formula; space group; system; method; volume [Å³ per atom]; experimental value
Mn15V2O20; P-4, no. 81; -; r2SCAN+U; 14.0; -
K4MnO3I2; C2/m, no. 12; -; r2SCAN+rVV10; 29.7; -
YNiPtSi2; P4/nmm; -; DFT (r2SCAN); 16.1; -
Zn2PN3; Imm2, no. 44; -; DFT (r2SCAN); 10.4; -
TlPO2F2; P-1; -; rev-vdW-DF2; 17.4; -
BaWON2; P31, no. 144; -; DFT (r2SCAN); 14.0; -
V3CP; Cmcm, no. 63; -; DFT (r2SCAN); 11.2; -
LiY2CuSe4; R3m, no. 160; -; DFT (r2SCAN); 23.2; -
K4HgP2; R-3m, no. 166; -; DFT (PBE); 36.6; volume = 35.78 Å³/atom (diffraction)
TbAuO2; R-3m, no. 166; -; DFT (r2SCAN); 16.7; -
Fe2TiO5; Cc; -; r2SCAN+U; 10.5; Fe2TiO5 (C2/c): volume = 10.43 Å³/atom (diffraction)
RbCuBr4; P21/c; -; r2SCAN+rVV10; 30.9; -
K4YAc6Cl25; Pm, no. 6; -; HSEsol; 28.1; -
AuTl; P63/mmc, no. 194; -; DFT (r2SCAN); 24.2; -
CuCdBS3; Cc; -; HSEsol; 16.9; -
CsHoCdTe3; Cmcm, no. 63; -; DFT (PBE); 39.0; volume = 36.72 Å³/atom (293 K, diffraction)
LiNiFe2O4; I-4m2, no. 119; -; DFT (r2SCAN); 9.0; -
FeOCl·H2O; P21, no. 4; -; r2SCAN+rVV10; 13.4; -
cubic caesium calcium iodide; -; -; r2SCAN+rVV10; 45.6; -
RbYV2O6; P4/mmm, no. 123; -; r2SCAN+U; 14.4; -
LiAgZn2F6; Immm, no. 71; -; DFT (r2SCAN); 11.5; -
Mn5SbTe8; P3m1, no. 156; -; r2SCAN+rVV10; 26.7; -
SrCr2O4; Fd-3m; -; DFT (r2SCAN); 12.5; SrCr2O4 (Pmmn): volume = 12.51 Å³/atom (diffraction)
MnSc2O4; Fd-3m; -; r2SCAN+U; 12.3; -
frankdicksonite (barium difluoride); -; -; DFT (PBE); 20.3; volume = 19.86 Å³/atom (diffraction)
K5Mo11O31; P1, no. 1; -; r2SCAN+U; 12.8; -
corundum-type divanadium trioxide; -; -; r2SCAN+U; 10.2; volume = 9.88 Å³/atom (diffraction)
ScFe6Ge4; R-3m, no. 166; -; DFT (r2SCAN); 13.6; -
KPdCrF6; F-43m; -; r2SCAN+U; 14.9; -
LiCa2Zn; P4/mmm, no. 123; -; DFT (r2SCAN); 27.8; -
anti-K2NiF4-type Ca4Sb2O; -; -; DFT (r2SCAN); 25.5; volume = 25.53 Å³/atom (diffraction)
SrAg2SnSe4; I-42m, no. 121; without spin polarization; HSEsol; 26.1; -